Computed values

SiGe [R3m] by DFT (PBEsol) => a 3.919 Å, c-axis lattice parameter 47.96 Å
MgAl4 [P-1] by DFT (PBEsol) => a 2.898 Å, unit-cell edge length b 5.000 Å, c-axis lattice parameter 6.488 Å, crystallographic density D_x 2.541 g/cm3, mean nearest-neighbor separation 2.844 Å, shortest interatomic distance 2.830 Å
In2Al2S5O [C2] by DFT (PBEsol) => a 10.73 Å, unit-cell edge length b 6.114 Å, c-axis lattice parameter 6.413 Å, crystallographic density D_x 4.303 g/cm3, mean nearest-neighbor separation 2.249 Å, cell angle beta (conventional cell) 122.5 degrees
HgCdS2 [P63mc], tellurium dopant on a sulfur site (TeS) (next to 3 Cd and 1 Hg), sublattice concentration 1/16 by DFT (PBEsol) => a 4.176 Å, c-axis lattice parameter 13.61 Å, mean distance between the dopant and its 4 nearest neighbours 2.743 Å, volume change per atom 2.119 %
MgHfSi2O7 [C2] by DFT (PBE) => a 6.579 Å, unit-cell edge length b 8.512 Å, c-axis lattice parameter 4.761 Å
Hf3Si3N8 [R3], carbon dopant on a nitrogen site (CN) (next to 3 Si), sublattice concentration 1/16 by DFT (PBEsol) => a 9.202 Å, c-axis lattice parameter 6.635 Å, mean distance between the dopant and its 3 nearest neighbours 1.878 Å, volume change per atom 1.040 %
PdNiSi2 [Pmm2], carbon dopant on a silicon site (CSi) (next to 2 Ni, 4 Pd and 4 Si), with 12.5% carbon by r2SCAN meta-GGA => a 3.258 Å, unit-cell edge length b 3.159 Å, c-axis lattice parameter 4.916 Å, mean distance between the dopant and its 10 nearest neighbours 2.573 Å, volume change per atom -1.462 %
W3MoTe8 [Pmm2] by r²SCAN+D3(BJ) => a 3.537 Å, unit-cell edge length b 14.12 Å, c-axis lattice parameter 6.126 Å
PtSeTe [P3m1], phosphorus dopant on a selenium site (PSe), with 25% phosphorus by PBE+D3(BJ) => a 3.896 Å, c-axis lattice parameter 4.842 Å, mean distance between the dopant and its 3 nearest neighbours 2.454 Å, volume change per atom -2.616 %
GaAuS3 [Cc] by DFT (PBEsol) => a 5.762 Å, unit-cell edge length b 12.11 Å, c-axis lattice parameter 6.155 Å, cell angle beta (conventional cell) 104.6 degrees, mean nearest-neighbour (NN) distance of gallium for a coordination number of 5 2.408 Å
ZrOsP [P-62m] by r2SCAN meta-GGA => a 6.431 Å, c-axis lattice parameter 3.860 Å; vs experiment: a = 6.46, c = 3.842 Å (powder X-ray diffraction)
Li6ZnCl8 [Fm-3m] by DFT (PBEsol) => a 10.16 Å
ZrCo2 [Fd-3m], Mo substituting for Co, 25% Mo by DFT (PBEsol) => a 7.014 Å, mean distance between the dopant and its 6 nearest neighbours 2.442 Å, volume change per atom 9.157 %
GaAl3N2P2 [Pm] by DFT (PBE) => a 5.709 Å, unit-cell edge length b 3.492 Å, c-axis lattice parameter 6.102 Å
GaAlNP [P3m1], lead dopant on a gallium site (PbGa), sublattice concentration 1/9 by DFT (PBEsol) => a 3.535 Å, c-axis lattice parameter 5.872 Å, mean distance between the dopant and its 4 nearest neighbours 2.565 Å, volume change per atom 2.983 %
TaMoCo2 [Cmmm], palladium dopant on a cobalt site (PdCo), with 6.25% palladium by DFT (PBEsol) => a 5.354 Å, unit-cell edge length b 7.310 Å, c-axis lattice parameter 2.698 Å, mean distance between the dopant and its 12 nearest neighbours 2.697 Å, volume change per atom 1.131 %